First-principles data

When monoclinic BaBiO3 (C2/m) (+1% biaxial strain in the (001) plane) is calculated with SevenNet-l3i5 (machine-learned potential) (remark: without LO-TO splitting), the top optical phonon is 449 cm⁻¹. As measured, unstrained BaBiO3 (monoclinic distorted perovskite, C2/m) has a highest zone-centre phonon of 570 cm⁻¹ (Raman scattering).
We ran DFT-PBEsol on AsBaRu (P4/nmm, tetragonal) (remark: without LO-TO splitting) and found that its top optical phonon is 269 cm⁻¹.
When Au5Sn (R32, rhombohedral) is calculated with DFT (r2SCAN) (remark: without LO-TO splitting), the top optical phonon is 133 cm⁻¹.
When MgNi (P4/mmm, tetragonal) is calculated with SOGGA11 (remark: without LO-TO splitting), the top optical phonon is 258 cm⁻¹.